HfZrO4 (P-4m2), +3% uniaxial strain along [110]
functional: PBEsol
computed band gap E_g: 3.90 eV

In3Al5N8 (P3m1)
functional: PBE0@PBE
computed band gap E_g: 2.12 eV

InBi (Immm, #71), [100] axis strained uniaxially by -1%
functional: PBEsol
computed band gap E_g: 0.00 eV

monoclinic K2SnBr6, (001)-plane biaxial strain: -0.5%
functional: HSE06@PBE
computed band gap E_g: 2.85 eV

GeCO4 (Cc), on the lattice of SiCO4
functional: RPBE
computed band gap E_g: 3.81 eV

Au2In6Sn (P-3m1, #164), ordering with P-3m1 symmetry, 33% of pairs unlike
functional: r2SCAN
computed band gap E_g: 0.00 eV

Cu2S (Pn-3m)
functional: GW (G₀W₀@PBE)
computed band gap E_g: 1.79 eV
expt.: Cu2S (P21/c): band gap = 1.2 eV (indirect)

wurtzite InN (P63mc)
functional: HSEsol
computed band gap E_g: 0.51 eV
expt.: band gap = 0.7 eV (wurtzite, 298 K, approximate)

zinc-blende HgSe (F-43m), -1.2% biaxial strain in the (001) plane
functional: mBJ
computed band gap E_g: 0.00 eV
expt.: unstrained HgSe (F-43m): band gap = 0.0 eV (zero-gap material)

InGaAl2O6 (R3, #146), (0001)-plane biaxial strain: +0.8%
functional: LDA
computed band gap E_g: 2.64 eV

GaBNP (P3m1), at 5 GPa
functional: PBE0@PBE
computed band gap E_g: 2.05 eV

PbZrCO (P3m1, #156)
functional: rSCAN
computed band gap E_g: 0.43 eV

SrAuBi (P63/mmc, #194), (10-10)-plane biaxial strain: +1%
functional: PBE
computed band gap E_g: 0.00 eV

Ta3Te4 (C2/m, #12)
functional: r2SCAN+SOC
computed band gap E_g: 0.00 eV

BaCaTi2O6 (Pmm2, #25), ε = +4.5% along [010], all other strain components zero
functional: HSE03
computed band gap E_g: 3.06 eV

Ge3S2Se4 (P-3m1, #164)
functional: SCAN
computed band gap E_g: 0.00 eV

WTi3SSe7 (P3m1)
functional: HSE03
remark: doubtful: the step to a band edge, which was taken from another method's bands, may not hold here
computed band gap E_g: 0.00 eV

MnPd2Al (Fm-3m, #225), keeping the MnCu2Al lattice
functional: LDA
computed band gap E_g: 0.00 eV

β-NaS, (0001)-plane biaxial strain: +1%
functional: PBE
computed band gap E_g: 1.24 eV

ordered Ga0.5In1.5O3 (Pm, #6), ε = +3% along [100], all other strain components zero
functional: PBEsol
computed band gap E_g: 0.64 eV

Hf2TiVSi4 (Pmm2, #25)
functional: PBEsol
computed band gap E_g: 0.00 eV

Nb2AsP (Cc), +1.6% biaxial strain in the (001) plane
functional: PBE0
computed band gap E_g: 0.00 eV

RuCo4Ni2 (Cm)
functional: LDA
computed band gap E_g: 0.00 eV

NiAgCu2 (P-3m1, #164)
functional: SCAN
computed band gap E_g: 0.00 eV

Ti3SiO8 (Cmmm, #65), +2.4% shear, axes [010] and [100]
functional: RPBE
computed band gap E_g: 1.54 eV

InGaO3 (R3c), -0.8% uniaxial strain along [11-20]
functional: vdW-DF-cx
computed band gap E_g: 1.70 eV
expt.: unstrained InGaO3 (β-Ga2O3 type, C2/m): band gap = 3.3 eV (approximate)

SrMg2As2 (P-3m1, #164)
functional: SCAN
computed band gap E_g: 1.72 eV

Cs2Sn2Cl3Br3 (Pmm2, #25), (001)-plane biaxial strain: +1.2%
functional: HSE06
computed band gap E_g: 1.47 eV
expt.: unstrained CsSnCl1.5Br1.5 (alloy, Pm-3m): band gap = 2.26 eV (diffuse reflectance)

gray Se, under 2 GPa pressure
functional: PBE+D3(BJ)
computed band gap E_g: 0.24 eV
expt.: Se (hexagonal, P3121) at ambient pressure: band gap = 1.77 eV

InGaZnO4 (R3m, #160), under biaxial strain of +2.4% in the (0001) plane, other dimensions fixed
functional: PBE
computed band gap E_g: 0.97 eV
expt.: unstrained InGaZnO4 (R-3m): band gap = 3.5 eV (single crystal)

β-quartz SiO2, (0001)-plane biaxial strain: +0.8%
functional: HSE06@PBE
computed band gap E_g: 7.43 eV
expt.: unstrained SiO2 (quartz, P3121): band gap = 9.0 eV (approximate)

Ta2W2S7Se (P3m1, #156)
functional: LDA
computed band gap E_g: 0.00 eV